DFT results

Task: estimate the DFT (PBE) result for La6MgSi in P4/mmm.
Answer: density of states within about 0.2 eV of the Fermi level 1.274 states/eV per atom

Q: What does PET-OMAD-S+D3(BJ) (machine-learned potential) give for ordered W0.25Mo0.75S2 in Pmm2 (+1% biaxial strain in the (010) plane)?
A: The energy relative to the unstrained cell is 3.064 meV/atom and the mean in-plane stress, positive in tension is 2.948 GPa.

Task: estimate the DFT (PBEsol) result for ordered W0.25Mo0.75Si2 in C2/m (+0.8% biaxial strain in the (001) plane).
Answer: volume 13 Å³/atom

Task: estimate the r²SCAN0 result for AlInN4Sc2 in P2/m.
Answer: computed smallest direct gap 3.753 eV

Experiment gives SnO2 (Pbcn) a band gap of 3.74 eV (film, optical transmission).
Q: What does AM05 give for α-PbO2-type SnO2 in Pbcn?
A: The computed smallest direct gap is 0.739 eV.

Experiment gives KBr (cubic, Fm-3m) a density of 2.75 g/cm³ (specific gravity).
Task: estimate the DFT (PBEsol) result for KBr in F-43m.
Answer: density 2.046 g/cm³, mean distance to the nearest neighbour 3.154 Å, lattice constant a 7.284 Å and shortest distance from K to another atom 3.154 Å

In the lab, AlN (hexagonal) shows a band gap of 6.2 eV (300 K, direct).
Task: estimate the HSE06@PBE result for aluminum nitride in P6_3/mmc.
Answer: computed band gap 2.9 eV

Task: estimate the PW91 result for potassium calcium iodide in P4/mbm.
Answer: shear modulus (Hill average) 7.61 GPa, Young's modulus (Hill average) 19.77 GPa, elastic constant C11 22.79 GPa, elastic constant C12 14.73 GPa and elastic constant C13 8.92 GPa

Q: What does SevenNet-l3i5 (machine-learned potential) give for C14 zirconium dialuminide (at 4.5 GPa)?
A: The volume is 17 Å³/atom.

Task: estimate the RPBE result for InAlAsBi in Pmm2 (-3% biaxial strain in the (100) plane, other dimensions held).
Answer: energy relative to the unstrained cell 19.73 meV/atom and mean in-plane stress, positive in tension -3.389 GPa

In the lab, ZnS (F-43m) shows a volume of 19.84 Å³/atom (diffraction).
Q: What does DFT (r2SCAN) give for zinc blende ZnS?
A: The volume is 19 Å³/atom.

Q: What does CHGNet 0.3.0 (machine-learned potential) give for Zr4Al3 in P6/mmm (-1.2% biaxial strain in the (0001) plane)?
A: The volume is 20 Å³/atom.

Task: estimate the hybrid DFT (HSE06) result for ordered In0.5Al0.5Sb in P-4m2.
Answer: computed band gap 1.4 eV

Q: What does DFT (PBE) give for B2CoW2 in Immm (at 4 GPa)?
A: The density of states within about 0.2 eV of the Fermi level is 0.470 states/eV per atom.

Q: What does PET-OMat-S (machine-learned potential) give for a sheet of PbCl2 (+4.5% biaxial strain in its plane)?
A: The energy relative to the unstrained cell is 14.68 meV/atom and the mean in-plane stress, positive in tension is 0.880 N/m.

Q: What does PET-MAD-S 1.6+D3(BJ) (machine-learned potential) give for ordered InSe0.5S0.5 in P-6m2 (+2% biaxial strain in the (0001) plane) (remark: without LO-TO splitting)?
A: The highest zone-center phonon is 269 cm-1.

Q: What does DFT (LDA) give for indium bismuthide in Immm?
A: The computed band gap is 0.0 eV.

Q: What does SevenNet-0 (machine-learned potential) give for AgLaOSe in I4_1md (remark: without LO-TO splitting)?
A: The highest zone-center phonon is 402 cm-1.

Q: What does DFT (PBE) give for hafnon (hafnium silicate) (+3.6% uniaxial strain along [100], other dimensions held)?
A: The lowest optical phonon at the zone centre (negative if imaginary) is 140.6 cm⁻¹.

Q: What does PET-OMat-S (machine-learned potential) give for a sheet of ordered GaTe0.5Se0.5 (-0.5% biaxial strain in its plane) (remark: without LO-TO splitting)?
A: The highest zone-center phonon is 279 cm-1.

Q: What does SevenNet-l3i5 (machine-learned potential) give for Pb3ZrSn2O9 in Pmm2?
A: The formation energy is -1.7 eV/atom.

Task: estimate the r²SCAN+D3(BJ)-ATM result for VNbO4 in P21.
Answer: largest spin moment on one atom 1.486 μB

Task: estimate the DFT (r2SCAN) result for luzonite-type Ga0.75Al0.25As (+1.2% biaxial strain in the (001) plane).
Answer: density 4.792 g/cm³, mean distance to the nearest neighbour 2.468 Å, shortest distance from Ga to its first shell of neighbours 2.471 Å, longest distance from Ga to its first shell of neighbours 2.473 Å and strain normal to the (001) plane -1.086 %

Q: What does DFT (PBEsol) give for Pt10PbSnSi2 in Pmmm?
A: The formation energy is -0.5 eV/atom.

Q: What does MACE-MPA-0+D3(BJ) (machine-learned potential) give for Ca2NbO6Sc in Pmm2?
A: The lowest optical phonon at the zone centre (negative if imaginary) is 54.92 cm⁻¹.

Task: estimate the DFT (PBE) result for Au2GeInLa2 in P3m1.
Answer: volume 26 Å³/atom

Task: estimate the WC result for B2 PtSc in Pm-3m.
Answer: density of states within about 0.2 eV of the Fermi level 0.629 states/eV per atom and mean Fermi velocity 6.877 10⁵ m/s

Task: estimate the DFT (r2SCAN) result for Mg2O4SnZn in I4mm (at 6 GPa).
Answer: computed band gap 2.3 eV

Task: estimate the PET-OMAD-S (machine-learned potential) result for Al2InN6Sc3 in P3m1 (at 6 GPa).
Answer: volume 10 Å³/atom

Task: estimate the DFT (PBE) result for Cu2GaO4Sc in P-3m1.
Answer: lattice constant a 3.134 Å, lattice constant c 11.50 Å, density 5.192 g/cm³, mean distance to the nearest neighbour 1.907 Å, shortest distance from Ga to its first shell of neighbours 2.057 Å and longest distance from Ga to its first shell of neighbours 2.057 Å

As measured, NiCl2 (R-3m) has a formation enthalpy of -304.8 kJ/mol, or -1.053 eV/atom (298 K, JANAF review of thermochemical data).
Q: What does MACE-MPA-0 (machine-learned potential) give for CdCl2-type nickel chloride in R-3m (remark: doubtful: it includes the strain energy of another functional's geometry)?
A: The formation energy is -0.7 eV/atom.

Q: What does revPBE give for CsTlF2 in P4/mmm?
A: The computed band gap is 3.2 eV.